According to r2SCAN+U, NiCrO4·H2O (C2/c) has a maximum local magnetic moment of 1.67 μB, a spontaneous magnetization of 0.00 T and an energy change from FM to the most stable non-FM ordering of -15 meV per magnetic atom.
According to r2SCAN, Ni1 O1 Zr3 (Cmcm) has a volume of 16.0 Å3/atom.
According to HSE06, wolframite-type MgWO4 has a volume of 10.9 Å3/atom. Measurements on MgWO4 (P2/c) find a volume of 11.00 Å³/atom (diffraction).
At the r2SCAN+U+rVV10 level, Na2NiO2 (Cmc21) shows a shear modulus of elasticity of 33 GPa and an E of 87 GPa.
At the HSE06 level, O6 Se2 Ti1 (P21/c) shows a computed lowest direct bandgap of 4.38 eV.
According to r2SCAN+U, As1 Cu2 O7 V1 (Cc) has a bulk modulus B of 83 GPa.
According to r2SCAN+rVV10, the (0001) Se8 Sn4 Tl1 surface (R-3m) has an E_surf of 0.13 J/m^2.
At the r2SCAN level, As1 Cu5 (Cmmm) shows a product λ⟨ω²⟩ of EPC constant and mean square phonon frequency of 92.6 meV² and a logarithmic moment ω_log of the Eliashberg spectral function at the r2SCAN level of 14.5 meV.
According to r2SCAN, the (011) Ag2 Cd1 S4 Si1 surface (Pna21) (remark: perhaps lowered by a distortion) has an E_surf of 0.39 J/m^2.
According to perturbation theory (r2SCAN), wurtzite LiCl has an optical dielectric constant (AMSET input) of 2.4.
According to r2SCAN+rVV10, N6 W5 (P63/mcm) has a volume of 10.4 Å3/atom.
According to derived from AMSET without the carriers' screening of phonons (r2SCAN's bands fitted to HSE06's, with spin-orbit coupling), and from the phonons' Boltzmann equation (r2SCAN+rVV10), N4 Sr4 Zr1 (P-1) has a dimensionless figure of merit at 600 K, optimized over hole concentration, with the phonon thermal conductivity scaled from 300 K of 0.070.
At the HSE06 level, Ba2VCl6 (P21/c) shows a phonon mean free path at 50% cumulative lattice thermal conductivity at 300 K (BTE, HSE06) of 19.0 nm and a proportion of heat-carrying phonon scattering due to 4-phonon interactions at 300 K (Peierls-Boltzmann equation, HSE06 hybrid functional) of 9.4 %.
At the derived from AMSET without the carriers' screening of phonons (r2SCAN's bands fitted to HSE06's, with spin-orbit coupling), and from the phonons' Boltzmann equation (r2SCAN) level, Al4 C2 S1 Se1 (I-4) shows a dimensionless figure of merit at 900 K, optimized over hole concentration, with the phonon thermal conductivity scaled from 300 K of 0.205.
According to r2SCAN+rVV10, the (101) In5 Te3 surface (Cmcm) has an E_surf of 0.38 J/m^2.
At the r2SCAN level, Rh2ZrSi (Pnma) shows an Ep,mid/Ep,max of the three principal plasma energies of 0.77, a fraction of incident solar radiation absorbed by a flat surface of 44 %, a light transmittance τv of a layer of thickness 10 nm under daylight illumination of 19 %, a −ε′/ε″ (633 nm) of 0.00, a power reflection coefficient at 633 nm of 52 % and a polarised reflectance contrast ΔR at 633 nm of 11 points.